Calculated properties

rigid-ion Morse (force field) predicts that ordered Mg0.125Zn0.875O [No. 6] (-1.6% equibiaxial strain in (010)) has an energy relative to the unstrained cell of 2.550 meV/atom and a mean in-plane stress, positive in tension of -2.043 GPa.
DFT-PBE gives BGaO2S [No. 46] (applied [010]–[001] shear of +1.2%) a computed band gap of 1.16 eV.
DFT-PBE predicts that ZnMgO2 [P4/nmm] (on the lattice of SnMgO2) has a mean distance to the nearest neighbour of 2.076 Å and a mean distance from the Zn site to its 5 nearest neighbours of 2.189 Å.
DFT-r2SCAN gives PtS8Sn3 [No. 166] (remark: doubtful: it includes the strain energy of another functional's geometry) an energy of formation of -0.52 eV/atom.
DFT-PBEsol gives HgPb4S4Se [No. 8] a density of 7.868 g/cm³, a mean distance to the nearest neighbour of 2.685 Å, a lattice constant a of 14.10 Å, a lattice constant b of 4.232 Å, a lattice constant c of 10.41 Å and a β of the conventional cell of 122.8 °.
DFT (LDA) gives S7SeSn5Zn3 [No. 156] a computed band gap of 0.26 eV.
DFT-r2SCAN predicts that Ir5Ru [No. 12] (-2.4% strain applied along the [001] axis) has a lattice constant a of 4.689 Å, a lattice constant b of 8.193 Å, a lattice constant c of 4.581 Å, a density of 21.15 g/cm³, a mean distance to the nearest neighbour of 2.662 Å and a shortest distance from Ru to its first shell of neighbours of 2.660 Å.
PET-MAD-S 1.6 (machine-learned potential) gives GeLi6S8W [No. 111] an energy of formation of -1.05 eV/atom.
DFT-PBE predicts that CNTa2 [No. 44] (Imm2 chemical order, 75% hetero-pairs) (remark: doubtful: it includes the strain energy of another functional's geometry) has an energy relative to the Imm2 order with 62% unlike pairs of -6.006 meV/atom.
DFT-PBE predicts that FeS2Se2Zr2 [No. 8] (+1% equibiaxial strain in (001)) has a largest spin moment on one atom of 2.261 μB, an energy relative to the unstrained cell of 1.484 meV/atom and a mean in-plane stress, positive in tension of 1.181 GPa.
DFT (LDA) gives Hg2SeTe [P-4m2] (-1.5% uniaxial strain along [001]) a lowest optical phonon at the zone centre (negative if imaginary) of 16.05 cm⁻¹.
PBE0+D3(BJ) gives O5Ta2 [No. 65] (-2% strain applied along the [010] axis) a computed smallest direct gap of 4.813 eV. In experiments on unstrained O5Ta2 (Amm2), the band gap is 4.0 eV (powder, diffuse reflectance).